Computed values

trigonal Rb2ZrF6 (rubidium hexafluorozirconate) (space group P-3m1, no. 164) by LDA → a 5.951 Å, c lattice constant 4.594 Å [expt.: a = 6.16, c = 4.82 Å (diffraction)]
monoclinic MnPS3 (manganese thiophosphate) (space group C2/m, no. 12) by rev-vdW-DF2 → a 6.009 Å, b-axis length 10.420 Å, c lattice constant 6.723 Å, crystallographic angle β 107.15 deg [expt.: a = 6.08 Å (on the paper's own axes)]
antifluorite dirubidium sulfide by PBEsol → atomic volume 37.7 Å^3/atom [expt.: volume 37.31 Å³/atom (diffraction)]
orthorhombic SrMgSnSe4 (space group Fdd2, no. 43) by r2SCAN → a 21.964 Å, b-axis length 22.115 Å, c lattice constant 13.481 Å [expt.: a = 21.76, b = 21.858, c = 13.406 Å (293 K, diffraction, on the paper's own axes)]